When CrMn4Si2 (space group P4/nmm) is calculated with r2SCAN, the magnetization M is 0.0 μB per atom.
When Mg9W12(OH)2S24Br16 (space group P3) is calculated with HSE06, the calculated energy band gap is 2.1 eV.
When Cs2Rb3Na2Ag8V5O20 (space group I-42m) is calculated with r²SCAN+rVV10, without spin-orbit coupling, averaged at 300 K, over all directions, the average effective mass of holes is 3.87 mₑ.
When Cs2Nb7O18 (space group P-3m1) is calculated with r2SCAN, the area-averaged γ of the equilibrium crystal shape (ECS) is 0.75 J/m², the area fraction of the dominant facet family in the Wulff shape is 48 %, the flatness of the crystal's equilibrium form is 1, the elongation of the equilibrium crystal habit is 1.03, the Wulff shape sphericity Ψ is 0.93 and the formation energy at a particle size of 5 nm is -2.781 eV/atom.
We ran LDA on PbGe24Si11O72 (space group P2) (compare: mixture) and found that its V_0 (LDA) is 14.60 Å³/atom and its LDA-calculated formation enthalpy ΔH_f at 0 K is -2.182 eV/atom.
When Ba2OsO6 (space group C2/m) is calculated with r2SCAN, the E_form is -2.1 eV/atom.
When γ-Si3N4 is calculated with r²SCAN+rVV10, the cell volume per atom is 8 Å³/atom. In experiments on Si3N4 (P63/m), the volume is 10.39 Å³/atom (150 K, diffraction).
When Ti10V2Mo4N15 (space group I4/mmm) is calculated with r2SCAN, the density is 6.47 g cm⁻³, the decomposition energy (negative if stable) is 41 meV per atom, the cohesive energy is 6.35 eV/atom and the D(E_F) is 0.43 per eV per atom.
When La16Ni8O33 (space group I-4) is calculated with r2SCAN, the elastic shear modulus is 69 GPa and the Young's modulus is 175 GPa.
We ran HSE06 on Ba4AgCu3S4F4 (space group P4/nmm) and found that its calculated energy band gap is 2.1 eV.
We ran HSE06 on In2Ta4O11 (space group R-3c) and found that its E_form is -2.5 eV/atom.
We ran r2SCAN on HfNi4As2 (space group P42/mnm) and found that its density is 10.26 g cm⁻³, its decomposition energy (negative if stable) is 12 meV per atom, its cohesive energy is 4.89 eV/atom and its D(E_F) is 0.84 per eV per atom.
When CoNi5RuPt5 (space group Pmmm) is calculated with r2SCAN, the largest atomic magnetic moment is 2.24 Bohr magnetons, the μ_0M_s is 0.78 T, the magnitude of the spin polarization at the Fermi level is 62 % and the energy gain of the FM state over the most stable alternative spin configuration is 44 meV per magnetic atom.
When the (112) surface of CaPd2Si2 (space group I4/mmm) is calculated with RPBE (remark: on (112), next to Pd), the activation barrier E_a for dissociating gaseous H2 on the surface, calculated with the RPBE functional is 0.67 eV, the transition-state energy E_TS for dissociative adsorption of H2 with the RPBE functional is 0.67 eV and the RPBE dissociative adsorption energy of H2 (adjacent fragments) is 0.50 eV.
We ran r2SCAN on La17GdO24Cl6 (space group P2/m) (remark: without LO-TO splitting) and found that its maximum zone-center phonon frequency (no LO-TO splitting) is 605 cm⁻¹.
We ran r2SCAN on Ni12Si3As (space group Im-3m) and found that its magnetization M is 0.0 μB per atom.